rhombohedral RbLaS2 in R-3m, #166 by HSE06 => theoretical smallest direct gap 3.74 eV, theoretical Eg (with SOC) 3.43 eV [experiment: RbLaS2 (R-3m): band gap 3.84 eV (doped, band edge in photoluminescence excitation)]
triclinic BaWN3 in P1, #1 by HSE06 => theoretical smallest direct gap 2.17 eV, theoretical Eg (with SOC) 1.73 eV, theoretical Eg^dir (with SOC) 2.17 eV
triclinic C13H9Fe2NO6S in P-1, #2 by HSE06 => theoretical smallest direct gap 3.36 eV, theoretical Eg (with SOC) 3.34 eV
C14H15NO in P-1 by r2SCAN+rVV10 => theoretical smallest direct gap 3.58 eV
monoclinic LaCuF5 in C2/c, #15 by r2SCAN => theoretical smallest direct gap 1.52 eV
monoclinic BiTi4S8 in C2, #5 by HSE06 => theoretical smallest direct gap 1.02 eV
rhombohedral Y7RhBr12 in R-3, #148 by HSE06 => theoretical smallest direct gap 0.51 eV, theoretical Eg (with SOC) 0.49 eV, theoretical Eg^dir (with SOC) 0.51 eV
K6NiSi2O8 in P-1 by HSE06 => theoretical smallest direct gap 4.44 eV, theoretical Eg (with SOC) 4.42 eV
Cs2H2As2O7 in C2/c by HSE06 => theoretical smallest direct gap 5.78 eV, theoretical Eg (with SOC) 5.78 eV
triclinic Zr2Te4O11Br2 in P-1, #2 by HSE06 => theoretical smallest direct gap 3.77 eV, theoretical Eg (with SOC) 3.57 eV, theoretical Eg^dir (with SOC) 3.69 eV
FrCr3S5 in C2/m by HSE06 => theoretical smallest direct gap 2.10 eV, theoretical Eg (with SOC) 1.99 eV
KLiPbCl4 in P21/m by HSE06 => theoretical smallest direct gap 5.01 eV, theoretical Eg (with SOC) 4.32 eV, theoretical Eg^dir (with SOC) 4.39 eV
monoclinic BaSr2IrO6 in P21/c, #14 by HSE06 => theoretical smallest direct gap 2.23 eV
LaS2Br2 in C2/m by HSE06 => theoretical smallest direct gap 2.42 eV, theoretical Eg (with SOC) 2.40 eV
rhombohedral CaGa2SnO6 in R-3, #148 by r2SCAN => theoretical smallest direct gap 4.11 eV, theoretical Eg (with SOC) 3.95 eV
Eu4B4O11F2 in C2/c by r2SCAN => theoretical smallest direct gap 0.31 eV